In the lab, TaO2 (I41/a) shows a volume of 11.31 Å³/atom (diffraction). When rutile tantalum dioxide [P4_2/mnm] is calculated with r2SCAN meta-GGA, the mean atomic volume is 11.7 Å³/atom. When cubic La3Bi [Pm-3m] is calculated with r2SCAN meta-GGA, the bulk modulus B is 45 GPa. When LaMg7Al5 [Imm2] is calculated with r2SCAN meta-GGA, the mean atomic volume is 20.9 Å³/atom. We ran r2SCAN meta-GGA on monoclinic Ta6O [C2/m] and found that its bulk modulus B is 231 GPa. We ran HSE06, with r2SCAN's spin-orbit correction on chalcopyrite silver aluminium selenide [I-42d] (wavelength: 355, thickness: 2000, diameter: 80, bias: 5, gap: HSE06, bands: semilocal) and found that its calculated bandgap of the photodiode absorber is 2.27 eV. When monoclinic LuZr2NbO8 [C2] is calculated with r2SCAN meta-GGA, the modulus of rigidity is 32 GPa and the E-modulus is 91 GPa. We ran r2SCAN meta-GGA on BiAuO2 [P212121] and found that its mean atomic volume is 17.3 Å³/atom. We ran an independent-particle absorption spectrum (r2SCAN, shifted to HSE06's gap) on ZrMo6S8 [P-1] and found that its static birefringence Δn (IPA) is 0.291, its spread in the absorption edge across light polarizations is 0.14 eV, its static refractive index in the independent-particle approximation is 4.15, its ion-clamped dielectric constant within the independent-particle approximation (IPA) is 17.20, its photovoltaic efficiency limit for an absorber thickness of 100 nm is 22.1 % and its calculated absorption onset offset E_onset − E_g is 0.15 eV. When orthorhombic ZnAlAsSe [Pmn2_1] is calculated with r2SCAN+rVV10, the modulus of rigidity is 37 GPa and the E-modulus is 94 GPa. When tetragonal Y4Co3Ga16 [P4/mmm] is calculated with r2SCAN, at 300 K with vibrations, the mean atomic volume at T = 300 K (r²SCAN, lattice vibrations included) is 17.34 Å³/atom. We ran HSE06 hybrid DFT on triclinic KNa4LiAlAs3 [P-1] and found that its calculated energy band gap is 1.45 eV. When monoclinic CuAuO2 [P2_1/c] (temperature: 300) is calculated with derived from AMSET without the carriers' screening of phonons (r2SCAN's bands fitted to HSE06's, with spin-orbit coupling), and from the phonons' Boltzmann equation (r2SCAN+U), the figure of merit zT at 600 K and optimal electron doping, with κ_l scaled from its 300 K value is 0.24. We ran r2SCAN meta-GGA on monoclinic Hf3Be2C4 [C2/c] and found that its D_calc is 10.07 g/cc, its energy above the lowest-energy combination of other phases is 382 meV/atom, its crystal binding energy relative to isolated atoms is 6.81 eV/atom and its total density of states (TDOS) at E_F is 0.01 per eV per atom. When a (101)-oriented surface of tetragonal MgPt2Be2 [P4_2/mnm] is calculated with DFT (PBEsol), the electron work function is 4.50 eV. When hexagonal Zn3BeS4 [P6_3mc] is calculated with r2SCAN meta-GGA, the bulk modulus B is 82 GPa. When hexagonal cobalt monogermanide (CoGe) [P-62m] is calculated with phonons alone in PBEsol, at 300 K, the electron MFP at 300 K is 19.1 nm.